DFT results

| Crystal | Symmetry | Case | expt. | Theory | Remark | Result |
|---|---|---|---|---|---|---|
| ordered Si0.5Sn0.5 | Pm-3m | - | - | GFN1-xTB (tight binding) | - | cell volume per atom 17.2 A^3/atom |
| RuCo2Ni | Pmm2 | - | - | revPBE | - | magnetic moment 1.02 Bohr magnetons per atom |
| NaEuZn2 | P4/mmm | - | - | PET-OMat-S (machine-learned potential) | - | cell volume per atom 25.4 A^3/atom |
| InGaZnO4 | R3m | +2% biaxial strain in the (0001) plane | - | PBE | doubtful | direction-averaged hole mass mh (harmonic mean) 0.966 mₑ |
| YRu2P2 | I4/mmm | under uniaxial strain of -1% in the [001] direction | - | r2SCAN | - | density of states within about 0.2 eV of the Fermi energy 0.342 states/eV per atom; total energy per atom referenced to zero strain 1.086 meV/atom; uniaxial stress (+ tensile, − compressive) -2.178 GPa |
| Ru3Ga4 | C2/m | +0.5% biaxial strain in the (100) plane | - | PET-MAD-S 1.6 (machine-learned potential) | - | cell volume per atom 16.3 A^3/atom |
| Ta8C3N5 | Pmm2 | Pmm2 order with 46% unlike pairs | - | PBE | - | cell volume per atom 11.0 A^3/atom |
| SrCu2Sb2 | P4/nmm | -0.5% biaxial strain in the (001) plane | unstrained SrCu2Sb2 (CaBe2Ge2-type tetragonal, P4/nmm): a = 4.516, c = 10.901 Å (300 K, powder XRD) | r2SCAN | - | a 4.541 angstrom; c-axis lattice parameter 10.84 angstrom; calculated density 6.809 g cm⁻³; mean NN distance 2.783 angstrom; smallest first-neighbour distance of strontium 3.417 angstrom; maximum first-shell bond length around strontium 3.977 angstrom |